With DFT-HSE06, we obtain for K2Pd3Te4 [P4/nmm] a volume of 35.7 Å³/atom.
Measurements on Ag2O (Pn-3m) find a volume of 17.98 Å³/atom (diffraction). Calculations on cubic argentous oxide with r2SCAN+U yield a volume of 17.9 Å³/atom.
With vdW-DF-cx, we obtain for TiNb2Te6 [R-3] a volume of 25.6 Å³/atom.
Calculations on ordered In₀.₂₅Ga₁.₇₅O₃ [P1̄] with DFT-HSE06 yield a volume of 10.9 Å³/atom.
With r2SCAN+rVV10, we obtain for HgZnAsBr [Pna2₁] a volume of 29.2 Å³/atom.
Experimentally, VO(PO4) (Pnma) has a volume of 11.87 Å³/atom (diffraction). With DFT-r2SCAN, we obtain for ε-VO(PO4) [Cc] a volume of 11.7 Å³/atom.
When KInTe2 (I4/mcm) is measured, the volume is 33.78 Å³/atom (296 K, diffraction). Calculations on KInTe₂ [I4/mcm] with r2SCAN+rVV10 yield a volume of 33.9 Å³/atom.
Experimentally, Sc2O3 (Ia-3) has a volume of 11.89 Å³/atom (296 K, diffraction). Calculations on scandium(III) oxide (Sc₂O₃) [Pbcn] with DFT-r2SCAN yield a volume of 11.3 Å³/atom.
Calculations on InGe₃Te [R3̄m] with r2SCAN+rVV10 yield a volume of 27.5 Å³/atom.
Calculations on LuAl₃S₆ [R3] with DFT-r2SCAN yield a volume of 18.8 Å³/atom.
Calculations on Nb4As3N [P63/mmc] with DFT-r2SCAN yield a volume of 15.9 Å³/atom.
Calculations on Tl3TaSe2 [R3m] with r2SCAN+rVV10 yield a volume of 25.8 Å³/atom.
Calculations on Si₆As₈Se₃ [P31m] with r2SCAN+D4 yield a volume of 24.6 Å³/atom.
With DFT-HSE06, we obtain for Cu₃Ag₃Sn₄Si₆P₁₂ [C2] a volume of 19.2 Å³/atom.
Calculations on caesium perrhenate (CsReO₄) [I4₁/a] with r2SCANh yield a volume of 21.4 Å³/atom.
Experimentally, ZrAs (P63/mmc) has a volume of 20.16 Å³/atom (diffraction). Calculations on ZrAs [Fm-3m] with r2SCAN+rVV10 yield a volume of 20.2 Å³/atom.